Simulation summary

NiAl5 (C2/m, no. 12), -1.5% uniaxial strain along [100] by PBE -> volume 15 Å³ per atom
Cd3S2Se (P3m1, no. 156), +1.5% biaxial strain in the (0001) plane by Stillinger-Weber (force field) -> volume 26 Å³ per atom
Ir2PtNiSi4 (Pm, no. 6) by PBE -> volume 14 Å³ per atom
NiCu (P-6m2, no. 187), -3% biaxial strain in the (0001) plane by PET-OMat-S (machine-learned potential) -> volume 11 Å³ per atom
In2BSb3 (P-3m1) by r2SCAN+SOC -> volume 25 Å³ per atom
ordered NaMnAs0.5Sb0.5 (P4mm, no. 99), -2.25% biaxial strain in the (001) plane by PBEsol -> volume 20 Å³ per atom
HfNbO4 (R-3m, no. 166), -2% biaxial strain in the (0001) plane by PBEsol -> volume 10 Å³ per atom
ordered Sc0.75In0.25N (Cmmm, no. 65), +2.4% biaxial strain in the (001) plane by PET-OMat-S (machine-learned potential) -> volume 12 Å³ per atom
Ag2Cu3NiSn2 (R3m), at 4.5 GPa by r²SCAN -> volume 15 Å³ per atom
Ti3AlB (Pm-3m, no. 221) by SevenNet-0 (machine-learned potential) -> volume 15 Å³ per atom
B11 TiAg (P4/nmm) by PBEsol -> volume 17 Å³ per atom [measured: TiAg (P4/mmm): volume = 17.17 Å³/atom (diffraction)]
Pb2SrHfO6 (Fm-3m, no. 225) by revPBE -> volume 18 Å³ per atom